First-principles data

When SiC (27-layer polytype, R3m) is measured, the volume is 10.34 Å³/atom (diffraction).
Q: What does GFN1-xTB (tight binding) give for SiC (P-6m2)?
A: The volume per atom is 9.8 Å^3/atom.

Q: What does DFT-LDA give for Li2HfMoO6 (R-3)?
A: The mh* (harmonic average over directions) is 1.702 m₀.

Q: What does GGA-PBE give for HfMoN2 (Imm2)?
A: The electronic density of states near the Fermi level (within about 0.2 eV) is 0.371 states/eV per atom.

Q: What does DFT-LDA give for RhFeCoSi (F-43m)?
A: The D_calc is 8.918 g/cm^3, the average nearest-neighbour interatomic distance is 2.459 Å, the a-axis length is 5.678 Å and the Rh-site bond length averaged over the 8 nearest neighbours is 2.459 Å.

Q: What does GGA-PBE give for HfO8Ti3 (I4/mmm)?
A: The formation energy is -2.87 eV atom⁻¹.

Task: estimate the GGA-PBEsol result for Cu3Mn (Pmmm) (-3% biaxial strain in the (001) plane).
Answer: longest Mn bond length in the first coordination shell 2.629 Å and lattice strain perpendicular to the (001) planes 2.802 %

Q: What does GGA-PBE give for 1T-Te2V (on the lattice of PtTe2) (remark: doubtful)?
A: The mean Fermi velocity ⟨vF⟩ is 2.660 10⁵ m/s.

Q: What does WC give for a free-standing 2D crystal of GeSSeSn (+2% uniaxial strain along a shortest lattice vector, other dimensions held)?
A: The mh* (harmonic average over directions) is 0.232 m₀.

Task: estimate the PBE0@PBE result for Cl4Sn (P2/c).
Answer: theoretical direct gap Eg,dir 4.369 eV

Task: estimate the PBE+D3(BJ) result for SbSe4V (P-6m2) (+2% biaxial strain in the (0001) plane, other dimensions held).
Answer: net spin moment 0.16 μ_B/atom

Q: What does GGA-PBEsol give for PtS (P42/mmc) (+1.5% biaxial strain in the (100) plane, other dimensions held)?
A: The lowest zone-center optical phonon frequency (negative if imaginary) is 104.4 cm-1.

Q: What does SevenNet-l3i5 (machine-learned potential) give for PbPd5Si (R3m)?
A: The volume per atom is 17.0 Å^3/atom.

Task: estimate the PBE+U result for Co3F3O4P (R3).
Answer: largest local spin magnetic moment μ_spin 2.740 Bohr magnetons

Task: estimate the GGA-PBE result for AsBrPb4Te2 (P-1) (C2/m order).
Answer: volume per atom 33.8 Å^3/atom

Q: What does r²SCAN give for Ag3Li (Pm-3m)?
A: The lowest zone-center optical phonon frequency (negative if imaginary) is 104.5 cm-1.

When Cd0.5Zn0.5S0.5Se0.5 (wurtzite, P63mc) is measured, the band gap is 2.45 eV (film, 300 K, optical transmission).
Task: estimate the PBE+D3(BJ) result for CdSSeZn (Pmm2).
Answer: theoretical energy band gap 0.94 eV